Simulation summary

Within DFT-PBEsol, Rb on the Ba site (RbBa) in cubic BZO [Pm$\bar{3}$m] (on 1 of 8 sublattice sites) is found to have an a of 4.192 Å, an average bond length at the dopant site (12 nearest neighbors) of 3.033 Å and a ΔV$_{atom}$/V$_{atom}$ of 0.114 %.
Within DFT-PBE, LiNiO$_2$ (lithium nickelate) [I4$_1$/amd] is found to have an a of 4.008 Å and a lattice parameter c of 8.326 Å.
Within DFT-PBE, HfN$_2$Zr [P4/mmm] is found to have an a of 3.229 Å, a lattice parameter c of 4.563 Å, a density of 10.39 g/cm^3, an average nearest-neighbor distance ⟨d$_{NN}$⟩ of 2.281 Å and a smallest interatomic separation of 2.281 Å.
Within DFT-PBEsol, O on the N site (ON) (next to 3 Sc and 3 Y) in N$_5$Sc$_3$Y$_2$ [C2/m] (on 1 of 15 sublattice sites) is found to have an a of 10.83 Å, a unit cell dimension b of 3.274 Å, a lattice parameter c of 8.027 Å, an average bond length at the dopant site (6 nearest neighbors) of 2.357 Å and a ΔV$_{atom}$/V$_{atom}$ of -0.519 %.
Within DFT-r2SCAN, Bi on the Ge site (BiGe) (site 1 of 3) in Ge$_3$O$_8$Si [Pmmm] (on 1 of 9 sublattice sites) is found to have an a of 2.887 Å, a unit cell dimension b of 6.277 Å, a lattice parameter c of 6.257 Å, an average bond length at the dopant site (6 nearest neighbors) of 2.093 Å and a ΔV$_{atom}$/V$_{atom}$ of 5.537 %.
Within DFT-r2SCAN, MgCuO3 [R-3] is found to have an a of 4.985 Å, a lattice parameter c of 13.54 Å, a density of 4.645 g/cm^3, an average nearest-neighbor distance ⟨d$_{NN}$⟩ of 1.934 Å and a smallest interatomic separation of 1.913 Å.
Within DFT-PBEsol, PtYZn [I4mm] is found to have an a of 3.513 Å and a lattice parameter c of 9.046 Å.
beta-gallium(II) selenide (at a (0001) biaxial strain of -0.8%) was studied in PBE+D3(BJ), where its a equals 3.737 Å and its lattice parameter c equals 16.16 Å. Measurements on unstrained GaSe (β, P63/mmc) find a = 3.759, c = 16.04 Å.
Within DFT-PBE, AsLiSe$_2$ [Cc] is found to have an a of 12.56 Å, a unit cell dimension b of 5.555 Å, a lattice parameter c of 5.618 Å, a density of 4.403 g/cm^3, an average nearest-neighbor distance ⟨d$_{NN}$⟩ of 2.498 Å and a β (conventional cell) of 112.6 deg.
Within DFT-PBEsol, Al substituting for In in Zr2InC MAX phase [P63/mmc] (12.5% Al) is found to have an a of 3.326 Å, a lattice parameter c of 14.88 Å, an average bond length at the dopant site (12 nearest neighbors) of 3.222 Å and a ΔV$_{atom}$/V$_{atom}$ of -0.652 %.
Within DFT-PBE, AlAsGaN [P3m1] is found to have an a of 3.605 Å and a lattice parameter c of 12.02 Å.
Within DFT-r2SCAN, B substituting for Si in WSiC2 [R3m] (1 in 7) is found to have an a of 3.082 Å, a lattice parameter c of 16.56 Å, an average bond length at the dopant site (4 nearest neighbors) of 1.720 Å and a ΔV$_{atom}$/V$_{atom}$ of -2.260 %.
SSeTi$_2$ [Imm2] was studied in DFT-PBE, where its a equals 3.346 Å, its unit cell dimension b equals 6.626 Å, its lattice parameter c equals 5.799 Å, its density equals 5.341 g/cm^3, its average nearest-neighbor distance ⟨d$_{NN}$⟩ equals 2.528 Å and its smallest interatomic separation equals 2.524 Å.
Within DFT-PBE, Ge$_5$Si$_3$ [Cm] is found to have an a of 27.16 Å, a unit cell dimension b of 3.983 Å and a lattice parameter c of 6.883 Å.
Within DFT-PBEsol, Hf on the Sc site (HfSc) in CsCl-type RuSc (on 1 of 16 sublattice sites) is found to have an a of 3.171 Å, an average bond length at the dopant site (8 nearest neighbors) of 2.725 Å and a ΔV$_{atom}$/V$_{atom}$ of 0.206 %.
Within DFT-PBE, GePd$_4$Pt$_2$Si$_2$ [Amm2] is found to have an a of 3.625 Å, a unit cell dimension b of 11.02 Å, a lattice parameter c of 6.771 Å, a density of 11.60 g/cm^3, an average nearest-neighbor distance ⟨d$_{NN}$⟩ of 2.470 Å and a smallest interatomic separation of 2.379 Å.
Within DFT-PBEsol, Zn on a lattice site (ZnCu) in hcp copper (biaxial ε$_∥$ = -1.2% on (0001), 2.78% Zn) is found to have an a of 2.501 Å.
Within PBE+D3(BJ), MoSe$_2$Te$_2$Ti [P$\bar{6}$m2] (with -0.8% equibiaxial strain parallel to (0001) in the ordered crystal's frame) is found to have an a of 3.381 Å and a lattice parameter c of 13.36 Å.
Within DFT-r2SCAN, Sn on the Sb site (SnSb) in Na$_3$SbO$_4$ (trisodium antimonate) [P$\bar{4}$3n] (on 1 of 4 sublattice sites) is found to have an a of 6.203 Å, an average bond length at the dopant site (4 nearest neighbors) of 1.967 Å and a ΔV$_{atom}$/V$_{atom}$ of 0.346 %.
Vanadium on the Nb site in AlCNbTi [P$\bar{3}$m1] (doped with 25% vanadium) was studied in DFT-PBEsol, where its a equals 3.039 Å, its lattice parameter c equals 13.66 Å, its average bond length at the dopant site (3 nearest neighbors) equals 2.034 Å and its ΔV$_{atom}$/V$_{atom}$ equals -2.402 %.
Au substituting for Mg (4-fold site) in Mg2Sn3O8 [P63mc] (1 in 4) was studied in DFT-r2SCAN, where its a equals 6.303 Å, its lattice parameter c equals 9.453 Å, its average bond length at the dopant site (4 nearest neighbors) equals 2.212 Å and its ΔV$_{atom}$/V$_{atom}$ equals 3.187 %.
Within DFT-r2SCAN, Hf substituting for Sc (site 1 of 2) in ScAlN2 [P-3m1] (1 in 12) is found to have an a of 3.027 Å, a lattice parameter c of 14.87 Å, an average bond length at the dopant site (6 nearest neighbors) of 2.178 Å and a ΔV$_{atom}$/V$_{atom}$ of 0.167 %.
Ag$_3$Cu$_3$Sn$_2$ [Pm] was studied in DFT-r2SCAN, where its a equals 5.033 Å, its unit cell dimension b equals 4.544 Å and its lattice parameter c equals 5.770 Å.
Within DFT-PBEsol, H on the O site (HO) (next to 2 Ta) in Ba$_2$O$_6$SnTa [P4/mmm] (doped with 16.7% hydrogen) is found to have an a of 4.197 Å, a lattice parameter c of 8.319 Å, an average bond length at the dopant site (2 nearest neighbors) of 2.124 Å and a ΔV$_{atom}$/V$_{atom}$ of 1.411 %.
Within DFT-r2SCAN, perovskite barium zirconium trisulfide [Pnma] is found to have an a of 7.130 Å, a unit cell dimension b of 10.03 Å and a lattice parameter c of 7.034 Å. Measurements on it find a = 7.06, b = 9.981, c = 7.025 Å (on the paper's own axes).
Sn on the P site (SnP) (site 2 of 2) in AsB$_6$N$_3$P$_2$ [Cm] (on 1 of 4 sublattice sites) was studied in DFT-PBEsol, where its a equals 15.53 Å, its unit cell dimension b equals 2.878 Å, its lattice parameter c equals 4.946 Å, its average bond length at the dopant site (4 nearest neighbors) equals 2.109 Å and its ΔV$_{atom}$/V$_{atom}$ equals 4.225 %.
Pb$_3$S$_2$Te [P$\bar{3}$m1] was studied in DFT-r2SCAN, where its a equals 4.356 Å and its lattice parameter c equals 10.66 Å.
Ga on the Zn site (GaZn) in Cd$_2$S$_3$Zn [P3m1] (on 1 of 4 sublattice sites) was studied in DFT-PBE, where its a equals 4.098 Å, its lattice parameter c equals 10.04 Å, its average bond length at the dopant site (4 nearest neighbors) equals 2.490 Å and its ΔV$_{atom}$/V$_{atom}$ equals 1.792 %.
cubic boron antimonide was studied in DFT-PBE, where its a equals 5.280 Å, its density equals 5.981 g/cm^3, its average nearest-neighbor distance ⟨d$_{NN}$⟩ equals 2.286 Å and its smallest interatomic separation equals 2.286 Å.
Within DFT-PBEsol, Pb substituting for Al in TiCuAl4 [I4/mmm] (1 in 16) is found to have an a of 6.341 Å, a lattice parameter c of 5.541 Å, an average bond length at the dopant site (6 nearest neighbors) of 2.774 Å and a ΔV$_{atom}$/V$_{atom}$ of 1.540 %.
Al$_4$AsP$_2$Sb [Pm] was studied in DFT-PBE, where its a equals 7.026 Å, its unit cell dimension b equals 4.058 Å, its lattice parameter c equals 7.038 Å and its β (conventional cell) equals 109.4 deg.
Zn on the Al site (ZnAl) in AlCTaTi [P$\bar{3}$m1] (on 1 of 8 sublattice sites) was studied in DFT-PBEsol, where its a equals 3.055 Å, its lattice parameter c equals 13.75 Å, its average bond length at the dopant site (12 nearest neighbors) equals 2.954 Å and its ΔV$_{atom}$/V$_{atom}$ equals 0.041 %.